When hexagonal tungsten disilicide (+2% biaxial strain in the (10-10) plane, other dimensions held) is calculated with r2SCAN (remark: without LO-TO splitting), the highest-frequency Γ mode without LO–TO splitting is 399 cm-1. Experimentally, WSi2 (I4/mmm) has a highest zone-centre phonon of 450 cm⁻¹ (film, Raman scattering).